First-principles data

According to HSE, In₄Ga₂As₃P₃ [No. 1] has a computed band gap of 1.02 eV.
At the r²SCAN level, CdZnSSe(010) [No. 26] (7.0 Å slab) shows a mean nearest-neighbor separation of 2.403 Å, a slab thickness between the outermost nuclei of 5.037 Å and a shortest interatomic distance d_min of 2.337 Å.
At the MACE-MPA-0 (machine-learned potential) level, FeCu [No. 123] shows an isotropic shear modulus μ (Hill approximation) of 53.85 GPa, a modulus of elasticity (Hill average) of 144.2 GPa, a single-crystal elastic constant C11 of 265.9 GPa, a single-crystal elastic constant C12 of 59.81 GPa, a single-crystal elastic constant C13 of 119.8 GPa and a single-crystal elastic constant C33 of 208.4 GPa.
According to GGA-PBE, Na6O2BrI [P4/mmm] has a cell volume per atom of 20.4 Å3/atom.
According to DFT-LDA, TiMoN₂(112̄0) [No. 187] (4.3 Å slab) has a WF of 4.24 eV.
At the PBE0@PBE level, tetragonal YOCl(100) [No. 129] (7.8 Å slab) shows a conduction band minimum below the vacuum level of 1.07 eV.
In experiments on bulk CdCl2 (R-3m), the band gap is 6.4 eV (single crystal, near-normal-incidence reflectance). At the PBE0@PBE level, a free-standing 2D crystal of CdCl₂ [No. 166] (5-layer slab) shows a computed band gap of 5.62 eV.
According to r2SCAN+rVV10, GeBiSb₃Se₇ [No. 156] has an a of 4.040 Å and a c lattice constant of 22.60 Å.
According to r2SCAN+rVV10, a free-standing 2D crystal of Sn₂SSe₂Te [No. 6] (1 monolayer) (remark: doubtful: it includes the strain energy of another functional's geometry) has a ΔEf of -0.32 eV/atom.
According to WC, Ga₃AsN₂(110) [No. 36] (10.3 Å slab) has an ionization potential of 5.42 eV.
According to mBJ, SnGeSeTe [No. 160] has a computed largest eigenvalue gap in the neighborhood of the Fermi level of 0.463 eV and a computed energy separation between the highest filled and lowest empty states of 0.463 eV.
According to r2SCAN+rVV10, WCoCuAl(110) [No. 99] (5.9 Å slab) (remark: doubtful) has a WF of 4.65 eV.
According to r²SCAN, a Sb substitutional in a sheet of P (x_Sb = 3.12%) (remark: doubtful) has a conduction band minimum below the vacuum level of 4.34 eV.
According to SevenNet-0 (machine-learned potential), SnSiC2 [P-4m2] has a cell volume per atom of 13.2 Å3/atom.
According to GGA-PBEsol, PbCdSe₂ [No. 166] has an a of 4.147 Å, a c lattice constant of 20.22 Å, a D_calc of 7.897 g/cc, a mean nearest-neighbor separation of 2.881 Å and a shortest interatomic distance d_min of 2.831 Å.
At the r²SCAN level, Zr₄TiC₅(100) [No. 12] (19.0 Å slab) (remark: doubtful: it includes the strain energy of another functional's geometry) shows a surface energy σ of 3.81 J/m^2.